First-principles data

| Crystal | Symmetry | Theory | Remark | ΔEf [eV per atom] | expt. |
|---|---|---|---|---|---|
| orthorhombic Zn₂Ca | Imma | r2SCAN+D3 | - | -0.3 | formation enthalpy = -22.5 kcal/mol (298 K) |
| isoferroplatinum (Pt₃Fe) | - | r2SCAN meta-GGA | - | -0.3 | formation enthalpy = -82.78 kJ/mol, or -0.2145 eV/atom (high-temperature direct synthesis calorimetry) |
| stannite copper zinc germanium selenide | I4̄2m | vdW-DF3-opt2 | - | -0.3 | - |
| monoclinic barium pentatitanate | P2₁/c | PBE+D3 | - | -3.1 | - |
| tetragonal zircon BiVO4 | I41/amd | DFT-LDA | - | -2.2 | - |
| L12 Pt₃Co | - | DFT (PBE) | - | -0.1 | - |
| chalcopyrite zinc silicon phosphide | I4̄2d | AM05 | - | -0.3 | formation enthalpy = -123.9 kJ/mol |
| cubic nickel orthosilicate | Fd3̄m | PBE+U | - | -2.0 | formation enthalpy = -328 kcal/mol (spinel, 298 K) |
| orthorhombic CdCs₂Ge₃S₈ | P2₁2₁2₁ | MS2 | - | -0.8 | - |
| orthorhombic SnAg₂BaS₄ | I222 | B3LYP | - | -0.9 | - |
| β-silver molybdate | - | revPBE | - | -1.1 | formation enthalpy = -840.9 kJ/mol |
| monoclinic FePb₄Sb₆S₁₄ | P2₁/c | HSE06+D3 | D3 may have made this false | -0.5 | - |
| trigonal cesium hexafluorohafnate | P3̄m1 | HSE06, corrected for spin-orbit coupling | - | -3.6 | - |
| orthorhombic CoLuC₂ | Amm2 | r2SCANh | - | -0.3 | - |
| cubic AlHfAu₂ | Fm3̄m | PBE+D3 | - | -0.5 | - |
| Tl2BiP2S7 | C2/c | vdW-DF-cx | - | -0.4 | - |
| CuF | F-43m | BEEF-vdW | - | -0.9 | - |
| B1 cesium fluoride | - | B3LYP | - | -2.8 | formation enthalpy = -555 kJ/mol (NaCl type) |
| NaAsSe2 | Pbca | DFT (PBE) | - | -0.6 | - |
| Heusler Co2TiSn | Fm-3m | DFT (PBE) | - | -0.4 | formation enthalpy = -154 kJ/mol (powder, 298 K, high-temperature direct synthesis calorimetry) |
| monoclinic Pb₂RbCl₅ | P2₁/c | HSE06 hybrid DFT | - | -1.5 | - |
| AlB2-type ScB2 | P6/mmm | vdW-DF3-opt2 | - | -0.9 | formation enthalpy = -307 kJ/mol (AlB2 type, solution calorimetry) |
| cubic Ba₆Ge₂₅ | P4₁32 | DFT (PBEsol) | - | -0.3 | - |
| orthorhombic Sn₂BaS₅ | Pccn | B3LYP | - | -0.9 | - |